Experimentally, TlAlO2 (R-3m) has a volume of 14.90 Å³/atom (diffraction). TlAlO2 (P63/mmc) was studied in PET-OMAD-S (machine-learned potential), where its volume equals 12.6 Å3/atom.

ordered AlAs0.5Sb0.5 (R3m) (under uniaxial strain of +2% in the [0001] direction) was studied in HSE, where its theoretical band-gap energy equals 1.07 eV.

Within r²SCAN, Zr3Te (P4/mmm) is found to have a volume of 25.5 Å3/atom.

ordered SrMg0.5Zn0.5 (R3m) was studied in r2SCAN+SOC, where its density of states N(E) averaged over approximately EF ± 0.2 eV equals 0.965 states/eV per atom and its mean Fermi velocity ⟨vF⟩ equals 4.305 10⁵ m/s.

ordered Mg0.5Zn0.5Te (R3m) was studied in GGA-PBEsol (remark: without LO-TO splitting), where its maximum zone-center phonon frequency (no LO-TO splitting) equals 265 cm-1.

Within HSE, VNO (P21/c) (at the lattice parameters of NbNO) is found to have a theoretical direct band gap of 1.361 eV.

When ZnAl2Se4 (I-4) is measured, the volume is 23.58 Å³/atom (diffraction). Within GGA-PBEsol, ZnAl2Se4 (P-42m) is found to have a volume of 23.4 Å3/atom.

Within GGA-PBEsol, Ca2RhAl3 (R-3m) is found to have an elastic constant C33 of 157.7 GPa, an elastic constant C44 of 54.51 GPa, a direction-averaged ωp of 4.462 eV, a free-carrier plasma energy in the ab plane of 4.402 eV, a Drude ħω_p (c-axis component) of 4.579 eV and a product of resistivity and electron mean free path, averaged over directions of 14.76 10⁻¹⁶ Ω m².

Within PET-OMat-S+D3(BJ) (machine-learned potential), Li2MgGeSe2S2 (C2) is found to have a volume of 21.8 Å3/atom.

Within HSE03, BeCu2Cl4 (I-42m) (remark: without LO-TO splitting) is found to have a maximum zone-center phonon frequency (no LO-TO splitting) of 537 cm-1.

V2Co (Fmmm) was studied in RPA@r2SCAN, where its formation energy from the elements equals -0.02 eV/atom.

Within LDA, Pt5Pd (P4/mmm) (remark: doubtful: it includes the strain energy of another functional's geometry) is found to have a formation energy from the elements of 0.00 eV/atom.

Within GGA-PBEsol, Co4Al3GaGe4 (I4mm) is found to have a density of states N(E) averaged over approximately EF ± 0.4 eV of 0.469 states/eV per atom, a degree of spin polarisation around EF of 11.71 %, a Voigt–Reuss–Hill shear modulus of 71.70 GPa, an aggregate Young's modulus Y (VRH) of 182.8 GPa, an elastic constant C11 of 210.4 GPa and an elastic constant C12 of 78.57 GPa.

CsBa2O6At (R-3) was studied in BEEF-vdW, where its conduction-band effective mass equals 0.80 m_e.

CsGeO6I (P312) was studied in PBEsol+D3(BJ) (remark: doubtful), where its direction-averaged hole mass mh (harmonic mean) equals 2.354 m_e.

ZrMoTe4 (Pmmn) was studied in r2SCAN+rVV10, where its mass per unit volume equals 6.925 g/cm^3, its average nearest-neighbour interatomic distance equals 2.776 Å, its cell length a equals 3.713 Å, its cell parameter along the b axis equals 13.93 Å, its unit cell dimension c equals 6.469 Å and its average nearest-neighbor distance at the 3-coordinate Te site equals 2.821 Å.